Calculated properties

r2SCAN+U gives VF4 in No. 109 a volume of 12.4 Å³/atom. Experimentally, VF4 (P21/c) has a volume of 12.83 Å³/atom (diffraction).
r2SCAN+rVV10 gives Cs7Sn2Cl11 in No. 25 a volume of 32.4 Å³/atom.
r2SCAN+D3 predicts that LuSb3F12 in No. 8 has a volume of 14.5 Å³/atom.
LDA gives ScAu2Al in Fm-3m a volume of 16.8 Å³/atom.
r²SCAN gives Sc4C3 in I-43d a volume of 13.3 Å³/atom.
r²SCAN gives Mn2NiAs3 in No. 167 a volume of 16.2 Å³/atom.
r²SCAN gives TiFeCo4Si2 in I41/amd a volume of 11.3 Å³/atom.
PBE predicts that ZrNiGa in P-62m has a volume of 15.9 Å³/atom.
r2SCAN+D4 gives LuSBr in No. 59 a volume of 28.2 Å³/atom.
PBE predicts that Rb2NaLuCl6 in No. 87 has a volume of 30.3 Å³/atom.
PBE gives NpRu2 in Fd-3m a volume of 17.4 Å³/atom. In the lab, it shows a volume of 17.20 Å³/atom (diffraction).
r2SCAN+rVV10 gives LaCuAcO4 in No. 107 a volume of 13.9 Å³/atom.
r2SCAN+rVV10 gives ordered Hf0.5Zr0.5Br2 in No. 31 a volume of 25.6 Å³/atom.
r2SCAN+rVV10 predicts that KBaPtAs in Pnma has a volume of 26.7 Å³/atom.
r²SCAN predicts that Li2CuGe in No. 129 has a volume of 13.4 Å³/atom.
r²SCAN gives Tl5Mo6Te8 in Pm (no spin) a volume of 31.0 Å³/atom.
r²SCAN gives LaGdMgHfO6 in No. 4 a volume of 12.8 Å³/atom.
r²SCAN gives Tl2HgF6 in F-43m a volume of 19.4 Å³/atom.
r²SCAN predicts that Sr4TiRu3O12 in No. 14 has a volume of 12.1 Å³/atom.
r²SCAN gives Be7B2Se10 in C2 a volume of 17.2 Å³/atom.
r2SCAN+rVV10 predicts that KZn4As3 in R-3m has a volume of 21.4 Å³/atom.
r2SCANh gives Ba2(SO3)(SO4) in No. 11 a volume of 15.4 Å³/atom.
r2SCAN+U gives Mg3Co2Fe2O8 in C2/m a volume of 9.8 Å³/atom.
r2SCAN+rVV10 gives NbI3 in No. 9 a volume of 34.5 Å³/atom.